* CaTiMo(AsO4)3 in R3c: r2SCAN+U calculated band gap 1.36 eV
* Zr3ScN in Pm-3m, No. 221, dilute solid solution of antimony: r²SCAN heat of solution of Sb -1.35 eV, heat of solution of Sb at saturation 1.00 eV, change of volume by one atom of Sb -2.7 Å³
* VTa7Ga8F48 in P1, No. 1: r²SCAN net moment 0.00 μB/atom
* BeHg4Se5 in I-4, No. 82: HSE calculated least direct gap 0.59 eV, calculated band gap with spin-orbit coupling 0.47 eV, density 7.61 g/cm³, energy above competing phases 24 meV/atom
* CrAl7Ag8O16 in P-3m1, No. 164: r2SCANh density 6.36 g/cm³, energy above competing phases 2 meV/atom
* mitrofanovite Pt3Te4: rev-vdW-DF2 net moment 0.00 μB/atom
* Mg2Ge3O8 in C2/m, No. 12: G0W0 with the Bethe-Salpeter equation (from r2SCAN) energy of the lowest direct exciton by G0W0 and the Bethe-Salpeter equation 6.16 eV, calculated binding energy of the exciton that the optical gap counts 0.46 eV
* Rh6SrSi3As in P-6m2, No. 187: r²SCAN volume 15.0 Å³/atom
* Mg3Fe3As4O16 in P21/c, No. 14: r2SCAN+U volume 12.4 Å³/atom
* OsNbTa2 (211) surface in Fm-3m, No. 225: r²SCAN surface energy 3.16 J/m2
* alpha-stannous tungstate (010) surface: r²SCAN adsorption energy of CO by the try's functional -0.09 eV, adsorption energy of H2O by the try's functional -0.56 eV, adsorption energy of CO less that of H2O by the try's functional 0.47 eV
* pirquitasite (AZTS) in I-4, No. 82: a fit to the RPA's screening (on r2SCAN's bands) inverse range of the screening 1.24 Å⁻¹
* AlZn3Zr2 in R-3m, No. 166: GGA-PBEsol shear modulus 72 GPa, Young's modulus 180 GPa
* Zr3Sc in P63/mmc, No. 194: r2SCAN+rVV10 volume 23.3 Å³/atom
* Ga4CdAs4Se in R3m, No. 160, interstitial cadmium (Cd(i)): the study of a defect in DD-RSH-CAM (with r2SCAN's lattice and size correction) defect's deepest level by DD-RSH-CAM, from the nearer band edge 0.16 eV
* Cu2C3S3 in P-1, No. 2: r²SCAN energy of formation 0.03 eV/atom
* Pb2SbI (0001) surface in R-3m, No. 166: r2SCAN+rVV10 surface energy 0.34 J/m2
* ZnBa2TeO6 in Fm-3m, No. 225: HSE calculated least direct gap 2.76 eV, calculated band gap with spin-orbit coupling 2.75 eV, density 6.94 g/cm³, energy above competing phases -25 meV/atom; vs expt.: ZnBa2TeO6 (12-layer polytype, R-3m): band gap = 3.52 eV (powder, UV-visible absorption)
* ordered Sb2Te1.5Se1.5 in Cm, No. 8: rev-vdW-DF2 energy of formation -0.20 eV/atom
* HfAg2Ba2Se5 in C2/m, No. 12, neutral hafnium vacancy (VHf), μ_Hf at the Hf-rich limit: r2SCAN+rVV10 defect formation energy 6.02 eV
* LaSbO in C2/m: HSE calculated band gap 0.00 eV
* Ti5Ge2Si2 in Cmce, No. 64: r²SCAN volume 15.8 Å³/atom
* Zr9C4O2 in P-3c1: r²SCAN energy of formation -1.28 eV/atom
* Zn2SiSe4 in I-4: G0W0 with spin-orbit coupling calculated band gap 3.15 eV
* Ag2Ga2SeS3 in C2, neutral Ag vacancy, Ag-rich: r²SCAN defect formation energy 0.93 eV
* Pd5Te6 in C2/m, No. 12: r²SCAN net moment 0.00 μB/atom
* Ag17Pt9As in R3m, No. 160: GGA-PBEsol energy of formation -0.03 eV/atom
* Ga2Hg5Se8 in I-4m2, No. 119: HSE calculated least direct gap 0.92 eV
* Nb4FeS8 in P63/mmc, No. 194: r²SCAN bulk modulus 81 GPa
* NiTiGe in Pnma, No. 62: r²SCAN volume 13.7 Å³/atom
* TlBrCl in Fmm2, No. 42: HSE calculated band gap 2.62 eV
* Zn4O9As2 (11-1) surface in P21/c, No. 14: the study of adsorption in HSE06+D4 (starting from r2SCAN's structures) adsorption energy of OH by HSE06+D4 2.19 eV